Simulation summary

Calculations on ZnBa$_{2}$F$_{6}$ (No. 164) with r²SCAN+D4 yield a V/N of 14.4 Å^3/atom.
With DFT-LDA, we obtain for MgCd$_{2}$SeTe$_{2}$ (No. 44) a V/N of 30.3 Å^3/atom.
With DFT (PBEsol), we obtain for GaIn$_{3}$P$_{3}$Sb (No. 160) a V/N of 26.1 Å^3/atom.
With SevenNet-l3i5 (machine-learned potential), we obtain for Rh2Ni3 (Immm) (-1% biaxial strain in the (100) plane) a V/N of 12.3 Å^3/atom.
Calculations on ZnNb$_{2}$Sc (No. 123) with DFT (PBEsol) yield a V/N of 17.4 Å^3/atom.
With r²SCAN-L, we obtain for TlNa$_{2}$PSe$_{4}$ (No. 121) a V/N of 28.4 Å^3/atom.
Calculations on SnPb$_{3}$Te$_{4}$ (No. 123) with vdW-DF yield a V/N of 37.7 Å^3/atom.
With HSE06 hybrid DFT, we obtain for SnRuBa$_{2}$O$_{6}$ (No. 123) (remark: doubtful) a V/N of 13.4 Å^3/atom.
Calculations on Zn$_{7}$SeS$_{5}$Te (No. 8) with r2SCAN meta-GGA yield a V/N of 21.1 Å^3/atom.
With DFT (PBEsol), we obtain for BaKSb (No. 216) a V/N of 44.6 Å^3/atom.
With DFT (PBEsol), we obtain for Y2Rh4GaB3C2 (Amm2) a V/N of 13.2 Å^3/atom.
With r²SCAN+SOC, we obtain for Ta3Nb2W (Cmmm) a V/N of 17.6 Å^3/atom.
With HSE06 hybrid DFT, we obtain for CrCaOS (No. 36) (remark: doubtful) a V/N of 18.0 Å^3/atom.
Calculations on Sc2O2Se (P-3m1) (-1% uniaxial strain along [0001]) with LC-ωPBE yield a V/N of 14.1 Å^3/atom.
Calculations on Mn$_{3}$Ir$_{3}$CrV (No. 187) ([11$\bar{2}$0] axis strained uniaxially by +2%) with HISS (remark: doubtful: the cells may differ in a second way, such as a distortion that only some of them made, so their differences needn't come from the stated change) yield a V/N of 12.4 Å^3/atom.
With HISS, we obtain for Pt4Cu (I4/m) a V/N of 14.5 Å^3/atom.
With DFT (PBEsol), we obtain for Rb$_{2}$SeF$_{6}$ (No. 225) a V/N of 18.0 Å^3/atom.
With DFT (PBEsol), we obtain for In$_{4}$CuPd (No. 123) a V/N of 20.9 Å^3/atom.
Calculations on Al$_{3}$Cu$_{2}$Ni (No. 65) with MACE-MPA-0 (machine-learned potential) yield a V/N of 12.7 Å^3/atom.
Calculations on Ga$_{3}$AlInBi$_{3}$Sb$_{2}$ (P1, triclinic) with DFT (PBEsol) yield a V/N of 31.6 Å^3/atom.
Calculations on InK$_{2}$F$_{5}$ (No. 123) with r2SCAN meta-GGA yield a V/N of 19.4 Å^3/atom.
Calculations on Ga$_{4}$In$_{3}$P$_{4}$As$_{3}$ (No. 160) with DFT (PBEsol) yield a V/N of 23.5 Å^3/atom.
With r2SCAN meta-GGA, we obtain for TiWSi2O8 (Imm2) a V/N of 9.3 Å^3/atom.
With PET-OMat-S+D3(BJ) (machine-learned potential), we obtain for NaF (P63/mmc) a V/N of 15.0 Å^3/atom. Experiment gives NaF (Fm-3m) a volume of 12.49 Å³/atom (341 K, diffraction).